Computed values

formula	symmetry	case	theory	remark	result	observed
WC-type NbN	P-6m2	+1% biaxial strain in (0001), no Poisson relaxation	PET-MAD-S 1.6 (machine-learned potential)	-	lowest q = 0 optical phonon frequency ν_opt (minus sign if imaginary) 487.1 cm⁻¹	-
Sn	P6_3/mmc	-	TPSS	-	average DOS within approximately ±0.2 eV of the Fermi level 0.046 states/eV per atom	-
GeMo2SnTe6	R3	-	PBE+D2	doubtful: it includes the strain energy of another functional's geometry	formation energy per atom 0.0 eV atom⁻¹	-
MgS2	R-3m	starting from the C2/m structure	LDA (VWN)	doubtful: it includes the strain energy of another functional's geometry	relative energy E_rel (reference: R-3m structure) 0.01 meV/atom	-
PbSnO3	P4mm	-	HSEsol	-	theoretical minimum direct energy gap 3.301 eV	PbSnO3 (Fd-3m): band gap 2.8 eV (powder, UV-vis diffuse reflectance)
Sn3GeO8	I-42m	-	PBE0	-	theoretical band gap 3.3 eV	-
BaPCl	Cc	(001) plane strained biaxially by -1%	DFT (r2SCAN)	-	distance from chlorine to the furthest atom in its first coordination sphere 2.248 Å; out-of-plane strain normal to (001) 0.904 %	-
Pt3Si7	Im-3m	-	DFT (PBEsol)	doubtful: it includes the strain energy of another functional's geometry	formation energy per atom -0.2 eV atom⁻¹	-
ordered PbZr0.5Ti0.5O3	P4mm	(001) plane strained biaxially by -1%	DFT (PBEsol)	-	unit-cell edge length a 3.949 Å; unit-cell parameter c 8.602 Å; density ρ 8.040 g cm⁻³; mean nearest-neighbor separation 2.053 Å; shortest Ti nearest-neighbour distance 1.763 Å; distance from titanium to the furthest atom in its first coordination sphere 1.763 Å	-
Nb2MoCN2	P-6m2	-	DFT (PBEsol)	-	formation energy per atom -0.8 eV atom⁻¹	-
NiPtFe2	Pmmm	-	PW91	-	theoretical band gap 0.0 eV	-
tetragonal perovskite RuSrO3	I4/mcm	-	PW91	-	net magnetic moment μ 0.4 μB/atom	RuSrO3 (Pnma): net moment 0.324 μB/atom (roughly, extrapolated to 0 K, by SQUID magnetometry, on a single crystal)
InBiO2	P63/mmc	-	PET-OMat-S+D3(BJ) (machine-learned potential)	-	cell volume per atom 19 Å3/atom	-
CoAsP	P2_1	(001) plane strained biaxially by -2.4%	DFT (PBE)	doubtful	⟨σ_∥⟩ (tension positive) -9.086 GPa	-
Ta2WNbGe8	Pmmm	-	PET-OMAD-S (machine-learned potential)	without LO-TO splitting	highest phonon wavenumber at q = 0 (without LO–TO splitting) 242 cm⁻¹	-
CdF2	-	2D sheet, under an in-plane biaxial strain of +1%	DFT (r2SCAN)	doubtful	hole effective mass (harmonic mean over directions) 1.819 m₀	-
PbSi3C2Ge2	Cmm2	-	PET-OMAD-S (machine-learned potential)	-	lowest q = 0 optical phonon frequency ν_opt (minus sign if imaginary) 70.40 cm⁻¹	-
Ta2Nb2WC5	R-3m	-	PET-MAD-S 1.6 (machine-learned potential)	-	cell volume per atom 11 Å3/atom	-
ordered Sn0.5Si0.5C	P3m1	P3m1 atomic arrangement with 12% mixed pairs	WC	doubtful: it includes the strain energy of another functional's geometry	energy difference ΔE with respect to the P3m1 arrangement having 25% dissimilar-atom pairs 6.463 meV/atom	-
SnTi2PbO6	P4/mmm	under 6 GPa	DFT (PBE)	-	volume strain ε_V -3.177 %	-
In2Ga6Se5S3	P3m1	at 1.5 GPa	PBE+D3	-	theoretical minimum direct energy gap 0.835 eV	-
CoZnO2	P3m1	P3m1 order with 17% unlike pairs	PBE+U	doubtful: it includes the strain energy of another functional's geometry	energy difference ΔE with respect to the P3m1 arrangement having 33% dissimilar-atom pairs 4.821 meV/atom	-
CuCo	R-3m	+1.5% strain along [11-20], no Poisson relaxation	DFT (PBE)	-	average DOS within approximately ±0.2 eV of the Fermi level 0.948 states/eV per atom; average band velocity magnitude at E_F 3.508 10⁵ m/s; spin polarisation near the Fermi level -64.36 %; maximum spin magnetic moment on a single atom 1.620 μ_B; strain-induced change in total energy 2.293 meV/atom; uniaxial normal stress (compression negative) 4.293 GPa	-
MgAlInO4	R3m	-	DFT (PBEsol)	-	stiffness matrix element C13 115.3 GPa; stiffness matrix element C33 268.0 GPa; stiffness matrix element C44 70.02 GPa; VRH Poisson's ratio 0.323; longitudinal sound velocity v_l (polycrystalline) 7.260 km/s; transverse sound velocity v_t of the polycrystalline aggregate 3.714 km/s	-
MoCrN2	P-3m1	P-3m1 atomic arrangement with 62% mixed pairs	DFT (LDA)	doubtful: the cells may differ in a second way, such as a distortion that only some of them made, so their differences needn't come from the stated change	cell volume per atom 9 Å3/atom	-
CrGeTe3	-	2D sheet, under an in-plane biaxial strain of +2.4%	DFT (PBE)	-	maximum spin magnetic moment on a single atom 3.009 μ_B	-
zinc-blende GaAs	F-43m	-	optB88-vdW	-	cell volume per atom 24 Å3/atom	volume 22.59 Å³/atom (diffraction)
ordered Sn0.3Ge0.4Si0.3	Cm	-	MACE-MPA-0 (machine-learned potential)	-	VRH shear modulus G 25.37 GPa; VRH-averaged elastic modulus E 66.67 GPa; VRH Poisson's ratio 0.314; Vickers hardness H_V from an empirical formula 3.830 GPa; longitudinal sound velocity v_l (polycrystalline) 4.436 km/s; transverse sound velocity v_t of the polycrystalline aggregate 2.309 km/s	-
AgBr	Fm-3m	in the AgCl lattice	DFT (PBEsol)	-	VRH Poisson's ratio 0.438	unstrained AgBr (rock salt, Fm-3m): Poisson's ratio 0.399 (single crystal, 300 K, Hill average of measured single-crystal constants, ultrasonic pulse)
SnPb2Se2Te	I4mm	ε_[100] = -0.75%, uniaxial	DFT (PBE)	-	cell volume per atom 32 Å3/atom	-
ZnLaPt2	P4/mmm	-	DFT (r2SCAN)	-	cell volume per atom 19 Å3/atom	-
ordered PbHf0.5Zr0.5O3	P4/mmm	-	SevenNet-l3i5 (machine-learned potential)	-	lowest q = 0 optical phonon frequency ν_opt (minus sign if imaginary) -153.1 cm⁻¹	-